{"formula": "AuY2LiO2Te2", "sg": "No. 115", "case": "+1.6% uniaxial strain along [100]", "xc": "PET-OMat-S (machine-learned potential)", "E_strain [meV per atom]": 1.563, "uniaxial stress (tension positive) [GPa]": 1.584}
{"formula": "CdHe2TiF6", "sg": "No. 225", "xc": "r2SCAN+D3(BJ)", "minimum optical phonon frequency ω_min at the Γ point (imaginary modes negative) [cm^-1]": 30.27, "mean high-frequency relative permittivity": 2.288, "long-wavelength index of refraction (isotropic average)": 1.513, "extraordinary minus ordinary refractive index": 0.000}
{"formula": "Mg2ZnN2", "sg": "I4/mmm", "case": "+1% uniaxial strain along [100]", "xc": "PET-OMAD-S (machine-learned potential)", "atomic volume [A^3/atom]": 11.9}
{"formula": "MgSrC4", "sg": "No. 65", "xc": "HSE06", "theoretical E_g [eV]": 3.28}
{"formula": "AlTaZrC", "sg": "No. 186", "xc": "PBEsol", "ρ(300 K) [micro-ohm cm]": 16.9}
{"formula": "InGaPSb", "sg": "Pmm2", "xc": "PBEsol", "minimum optical phonon frequency ω_min at the Γ point (imaginary modes negative) [cm^-1]": 28.76}
{"formula": "Mo2RhNi", "sg": "P4/mmm", "xc": "PBEsol", "c13 [GPa]": 216.6, "c33 [GPa]": 410.7, "c44 [GPa]": 171.0, "polarization-averaged intraband plasma energy [eV]": 5.992, "free-carrier plasma energy in the ab plane [eV]": 6.364, "c-axis Drude plasma frequency [eV]": 5.166}
{"formula": "Ga4CuNi2", "sg": "No. 139", "xc": "r2SCAN+rVV10", "average DOS within approximately ±0.2 eV of the Fermi level [states/eV per atom]": 0.337}
{"formula": "ScZrTaO6", "sg": "P42nm", "xc": "MACE-MPA-0+D3(BJ) (machine-learned potential)", "c44 [GPa]": 87.89, "ν_H": 0.307, "aggregate compressional wave velocity V_P [km s⁻¹]": 7.188, "shear sound speed (polycrystalline) [km s⁻¹]": 3.793, "θ_D^el [K]": 545.6}
{"formula": "NiRh2Zr", "sg": "No. 123", "xc": "r2SCAN", "enthalpy of formation [eV atom⁻¹]": -0.64}
{"formula": "Ga3In2Bi3Sb2", "sg": "C2", "xc": "PBEsol", "average DOS within approximately ±0.4 eV of the Fermi level [states/eV per atom]": 0.083, "highest Γ-point phonon frequency of the simulation cell [cm^-1]": 202.2}
{"formula": "RbCsAs2H2", "sg": "No. 8", "xc": "LDA", "remark": "doubtful: it includes the strain energy of another functional's geometry", "formation energy referenced to the C2/m phases of CsAsH and RbAsH [meV per atom]": 5.408}
{"formula": "ordered AlP0.5Sb0.5", "sg": "No. 26", "case": "at 4 GPa", "xc": "PET-MAD-S 1.6 (machine-learned potential)", "atomic volume [A^3/atom]": 23.4}
{"formula": "AuAg2In", "sg": "I4/mmm", "xc": "MACE-MPA-0 (machine-learned potential)", "c44 [GPa]": 22.87, "ν_H": 0.396}
{"formula": "CdZn3Be2Se2S2Te2", "sg": "No. 1", "xc": "r2SCAN+SOC", "formation energy referenced to the P1 phases of Be2Zn3CdSe4Te2 and Be2Zn3CdS4Te2 [meV per atom]": 12.76}
{"formula": "MgTiO3 (magnesium titanate)", "sg": "No. 63", "xc": "PBEsol", "remark": "without LO-TO splitting", "top zone-centre optical mode [cm^-1]": 702, "observed": "MgTiO3 (R-3): highest zone-centre phonon 714 cm⁻¹ (powder, 293 K, Raman spectroscopy)"}
{"formula": "OsSi2", "sg": "Fm-3m", "case": "on the lattice of FeSi2", "xc": "r2SCAN", "nearest-neighbor distance averaged over all atoms [Å]": 2.314, "average distance from the Os site to its 8 nearest neighbors [Å]": 2.314}
{"formula": "LaLuO3 (lanthanum lutetium oxide)", "sg": "No. 156", "xc": "PBEsol", "electron effective mass m* [m₀]": 1.10}
{"formula": "NiPb2F6", "sg": "No. 147", "case": "on the lattice of Sn2NiF6", "xc": "LDA", "net magnetic moment μ [μB/atom]": 0.22}
{"formula": "GaPtSi", "sg": "No. 129", "xc": "TASK", "theoretical E_g [eV]": 0.00}
{"formula": "Sn3S2Se2Te2", "sg": "No. 156", "xc": "r2SCAN+D3(BJ)", "atomic volume [A^3/atom]": 27.1}
{"formula": "Tl3SO4F", "sg": "No. 215", "xc": "HSE06", "atomic volume [A^3/atom]": 20.0}
{"formula": "In2NiSc3", "sg": "No. 123", "xc": "PBEsol+DMFT", "max. long-lived d moment (PM state) [μB]": 0.072, "maximum short-time (τ = 0) d-shell moment [μB]": 1.029, "quasiparticle mass enhancement": 1.048}
{"formula": "Rb2CdZrO4", "sg": "I-4", "xc": "optB86b-vdW", "electron effective mass m* [m₀]": 0.54}